DFT results

| Formula | Space group | measured | Method | Theoretical energy gap [eV] |
|---|---|---|---|---|
| MgTe | F-43m, cubic | band gap 3.5 eV (quoted in the Experimental column of Table 1) | HSE06 | 3.33 |
| BaMgAs2O7 | P2_1/c, monoclinic | - | r²SCAN+rVV10 | 4.42 |
| CsSnI2Cl | Pmc2_1, orthorhombic | - | G0W0 with spin-orbit coupling | 1.77 |
| RbCuTe | Pnma | - | HSE06 | 1.33 |